Simulation summary

At the Boltzmann equation in r2SCAN+rVV10, with As's mass set to 209 level, Al2 As1 Bi1 (I-42d, #122) (temperature: 300, mass of: As, mass: 209.0) shows a share of the lattice thermal conductivity that is tunnelling between modes at 300 K by the Boltzmann equation in r2SCAN, with one element's mass changed of 0.59 %, a share of the heat-carrying phonons' scattering that is by four-phonon collisions at 300 K by the Boltzmann equation in r2SCAN, with one element's mass changed of 17.8 %, a free path beyond which half of the heat is carried at 300 K by the Boltzmann equation in r2SCAN, with one element's mass changed of 243.0 nm, a lattice thermal conductivity along a at 300 K by the Boltzmann equation in r2SCAN, with one element's mass changed of 28.68 W/(m K), a lattice thermal conductivity along b at 300 K by the Boltzmann equation in r2SCAN, with one element's mass changed of 28.68 W/(m K) and a lattice thermal conductivity along c at 300 K by the Boltzmann equation in r2SCAN, with one element's mass changed of 24.40 W/(m K).

At the r²SCAN level, La1 S3 Sb1 (Pnma, #62) shows an electronic permittivity of 8.57.

At the PET-MAD, anharmonic (SCPH), at 300 K, on a structure that the potential relaxed and DFT didn't level, Ba5Si8O21 (C2/c) (temperature: 300) shows a volume at 300 K by SCPH in a learned potential of 15.93 Å³ per atom. When it is measured, the volume is 15.52 Å³/atom (diffraction).

At the r²SCAN level, N6 Si2 Sr5 (C2/c, #15) shows a bulk modulus of 90 GPa.

According to r²SCAN, Ru1 Ti5 (P4/mmm, #123) has a density of 5.75 g/cm³, an energy above competing phases of 56 meV/atom, a cohesive energy of 5.19 eV/atom and a states at Fermi level of 1.03 per eV per atom.

At the r2SCAN+rVV10 level, Er2 Ga1 Se1 (Cmcm, #63) shows a volume of 23 Å³/atom.

According to r²SCAN, ordered Mg0.8Zn0.2O (I4/m, #87) has an electronic permittivity by r2SCAN of 3.30.

According to r²SCAN, orthorhombic Ni2Ge has a net magnetic moment of 0.0 μB/atom.